First-principles data

La2Mn2O7 (Fd-3m)
functional: r2SCAN+U
linear pressure coefficient of E_g: 29.1 meV/GPa
theoretical band gap volume deformation potential: -5.15 eV
theoretical dE_g^dir/d ln V: -5.71 eV
logarithmic volume derivative of the magnetic moment: 0.90
bulk modulus under hydrostatic loading: 177 GPa

Mn2P3O10 (P21/m)
functional: r2SCAN+U
linear pressure coefficient of E_g: 3.0 meV/GPa
theoretical band gap volume deformation potential: -0.28 eV
theoretical dE_g^dir/d ln V: -0.32 eV
logarithmic volume derivative of the magnetic moment: 0.12
bulk modulus under hydrostatic loading: 91.1 GPa

rhombohedral Ca3MgMnO6 (No. 167)
functional: r2SCAN+U
linear pressure coefficient of E_g: 27.0 meV/GPa
theoretical band gap volume deformation potential: -3.58 eV
logarithmic volume derivative of the magnetic moment: 0.28
bulk modulus under hydrostatic loading: 133 GPa

C22H18CuEr2N2O18 (P-1)
functional: r2SCAN+rVV10
remark: 4f levels left out
linear pressure coefficient of E_g: -7.6 meV/GPa
theoretical band gap volume deformation potential: 0.14 eV
theoretical dE_g^dir/d ln V: 1.32 eV
bulk modulus under hydrostatic loading: 18.5 GPa

triclinic Cr(O2)F4 (No. 2)
functional: r2SCAN+rVV10
linear pressure coefficient of E_g: -0.5 meV/GPa
theoretical band gap volume deformation potential: 0.01 eV
theoretical dE_g^dir/d ln V: -0.08 eV
logarithmic volume derivative of the magnetic moment: 0.03
bulk modulus under hydrostatic loading: 15.5 GPa

V2MoSiO6 (P1)
functional: r2SCAN+U
linear pressure coefficient of E_g: -8.2 meV/GPa
theoretical band gap volume deformation potential: 1.80 eV
theoretical dE_g^dir/d ln V: 1.54 eV
logarithmic volume derivative of the magnetic moment: 0.47
bulk modulus under hydrostatic loading: 221 GPa

orthorhombic ZnMnF4 (No. 30)
functional: r2SCAN+U
linear pressure coefficient of E_g: -5.6 meV/GPa
theoretical band gap volume deformation potential: 0.52 eV
theoretical dE_g^dir/d ln V: 0.69 eV
logarithmic volume derivative of the magnetic moment: 0.04
bulk modulus under hydrostatic loading: 93.8 GPa

RhF5 (C2/c)
functional: r2SCAN+rVV10
linear pressure coefficient of E_g: -12.7 meV/GPa
theoretical band gap volume deformation potential: 0.29 eV
theoretical dE_g^dir/d ln V: 0.18 eV
logarithmic volume derivative of the magnetic moment: 0.11
bulk modulus under hydrostatic loading: 22.4 GPa

triclinic Cr3Ti(PO4)6 (No. 1)
functional: r2SCAN+U
linear pressure coefficient of E_g: 24.9 meV/GPa
theoretical band gap volume deformation potential: -1.48 eV
theoretical dE_g^dir/d ln V: -1.98 eV
logarithmic volume derivative of the magnetic moment: 0.96
bulk modulus under hydrostatic loading: 59.4 GPa

orthorhombic Lu3RuO7 (No. 38)
functional: r²SCAN
linear pressure coefficient of E_g: -3.5 meV/GPa
theoretical band gap volume deformation potential: 0.49 eV
theoretical dE_g^dir/d ln V: 0.46 eV
logarithmic volume derivative of the magnetic moment: 0.03
bulk modulus under hydrostatic loading: 141 GPa

hexagonal CaAl2P2 (No. 194)
functional: r²SCAN
linear pressure coefficient of E_g: -26.1 meV/GPa
theoretical band gap volume deformation potential: 1.91 eV
bulk modulus under hydrostatic loading: 73.1 GPa

KHoW2O8 (C2/c)
functional: r²SCAN
remark: 4f levels left out
linear pressure coefficient of E_g: 0.9 meV/GPa
theoretical band gap volume deformation potential: -0.09 eV
theoretical dE_g^dir/d ln V: 0.49 eV
bulk modulus under hydrostatic loading: 104 GPa

orthorhombic thallium tetrachloroaluminate (No. 62)
functional: r2SCAN+rVV10
linear pressure coefficient of E_g: 7.8 meV/GPa
theoretical band gap volume deformation potential: -0.13 eV
theoretical dE_g^dir/d ln V: 0.04 eV
bulk modulus under hydrostatic loading: 17.0 GPa

Na2CO3 (P63/mmc)
functional: r²SCAN
linear pressure coefficient of E_g: 92.0 meV/GPa
theoretical band gap volume deformation potential: -4.17 eV
theoretical dE_g^dir/d ln V: -4.17 eV
bulk modulus under hydrostatic loading: 45.3 GPa
expt.: Na2CO3 (C2/m): bulk modulus 41 GPa (single crystal, 295 K, single-crystal X-ray diffraction in a diamond anvil cell)

tetragonal BiGaO2S (No. 99)
functional: r²SCAN
linear pressure coefficient of E_g: -3.2 meV/GPa
theoretical band gap volume deformation potential: 0.34 eV
theoretical dE_g^dir/d ln V: -7.24 eV
bulk modulus under hydrostatic loading: 105 GPa

AgMg2InSe4 (I-42m)
functional: r2SCAN+rVV10
linear pressure coefficient of E_g: 53.0 meV/GPa
theoretical band gap volume deformation potential: -2.76 eV
theoretical dE_g^dir/d ln V: -2.76 eV
bulk modulus under hydrostatic loading: 52.0 GPa

ZrS3 (Cmcm)
functional: r2SCAN+rVV10
linear pressure coefficient of E_g: -70.8 meV/GPa
theoretical band gap volume deformation potential: 2.48 eV
theoretical dE_g^dir/d ln V: 2.44 eV
bulk modulus under hydrostatic loading: 35.0 GPa

tetragonal Ba2ZrTiN4 (No. 99)
functional: r²SCAN
linear pressure coefficient of E_g: -10.0 meV/GPa
theoretical band gap volume deformation potential: 1.04 eV
theoretical dE_g^dir/d ln V: 1.02 eV
bulk modulus under hydrostatic loading: 104 GPa

monoclinic NaYMgWO6 (No. 4)
functional: r²SCAN
linear pressure coefficient of E_g: 12.0 meV/GPa
theoretical band gap volume deformation potential: -1.69 eV
theoretical dE_g^dir/d ln V: -1.77 eV
bulk modulus under hydrostatic loading: 141 GPa

rhombohedral CuFe(PO4)2 (No. 146)
functional: r2SCAN+U
linear pressure coefficient of E_g: 24.2 meV/GPa
theoretical band gap volume deformation potential: -3.19 eV
logarithmic volume derivative of the magnetic moment: -0.12
bulk modulus under hydrostatic loading: 131 GPa

two-layer pseudowollastonite (calcium metasilicate)
functional: r²SCAN
linear pressure coefficient of E_g: 35.7 meV/GPa
theoretical band gap volume deformation potential: -3.12 eV
theoretical dE_g^dir/d ln V: -2.79 eV
bulk modulus under hydrostatic loading: 87.5 GPa
expt.: bulk modulus 81 GPa (single crystal, single-crystal XRD in diamond anvil cell to 10 GPa)

Cs2Li2TiSe4 (C222)
functional: r2SCAN+rVV10
linear pressure coefficient of E_g: -57.1 meV/GPa
theoretical band gap volume deformation potential: 1.14 eV
theoretical dE_g^dir/d ln V: 0.81 eV
bulk modulus under hydrostatic loading: 19.9 GPa

KNa2Sb (Fm-3m)
functional: r2SCAN+rVV10
linear pressure coefficient of E_g: 207 meV/GPa
theoretical band gap volume deformation potential: -4.61 eV
theoretical dE_g^dir/d ln V: -4.61 eV
bulk modulus under hydrostatic loading: 22.3 GPa

SrHfSi3O9 (P-6c2)
functional: r²SCAN
linear pressure coefficient of E_g: 42.7 meV/GPa
theoretical band gap volume deformation potential: -4.83 eV
theoretical dE_g^dir/d ln V: -4.60 eV
bulk modulus under hydrostatic loading: 113 GPa

CsBi5S8 (C2/m)
functional: r2SCAN+rVV10
linear pressure coefficient of E_g: 39.8 meV/GPa
theoretical band gap volume deformation potential: -1.30 eV
theoretical dE_g^dir/d ln V: 1.55 eV
bulk modulus under hydrostatic loading: 32.8 GPa

Ba2HfSe3S (Immm)
functional: r2SCAN+rVV10
linear pressure coefficient of E_g: -30.2 meV/GPa
theoretical band gap volume deformation potential: 1.73 eV
theoretical dE_g^dir/d ln V: 2.77 eV
bulk modulus under hydrostatic loading: 57.2 GPa

VO(HPO4)·2H2O (P21/c)
functional: r2SCAN+U+rVV10
linear pressure coefficient of E_g: -46.5 meV/GPa
theoretical band gap volume deformation potential: 1.63 eV
theoretical dE_g^dir/d ln V: 1.63 eV
logarithmic volume derivative of the magnetic moment: 0.15
bulk modulus under hydrostatic loading: 35.0 GPa

SbP3O9 (C2221)
functional: r²SCAN
linear pressure coefficient of E_g: -47.5 meV/GPa
theoretical band gap volume deformation potential: 2.13 eV
theoretical dE_g^dir/d ln V: 1.36 eV
bulk modulus under hydrostatic loading: 44.7 GPa

triclinic C16H20Cu2MgN2O22 (No. 2)
functional: r2SCAN+rVV10
linear pressure coefficient of E_g: -7.9 meV/GPa
theoretical band gap volume deformation potential: 0.19 eV
theoretical dE_g^dir/d ln V: 0.10 eV
bulk modulus under hydrostatic loading: 23.9 GPa

triclinic LaNiO2(O2) (No. 2)
functional: r2SCAN+U
linear pressure coefficient of E_g: 25.7 meV/GPa
theoretical band gap volume deformation potential: -2.74 eV
theoretical dE_g^dir/d ln V: -0.72 eV
logarithmic volume derivative of the magnetic moment: 0.55
bulk modulus under hydrostatic loading: 107 GPa

BaBi2Se4 (Cmcm)
functional: r2SCAN+rVV10
linear pressure coefficient of E_g: -23.5 meV/GPa
theoretical band gap volume deformation potential: 1.22 eV
theoretical dE_g^dir/d ln V: 1.22 eV
bulk modulus under hydrostatic loading: 51.8 GPa

monoclinic Cr4OF11 (No. 5)
functional: r2SCAN+U
linear pressure coefficient of E_g: -2.4 meV/GPa
theoretical band gap volume deformation potential: 0.11 eV
logarithmic volume derivative of the magnetic moment: 0.05
bulk modulus under hydrostatic loading: 45.6 GPa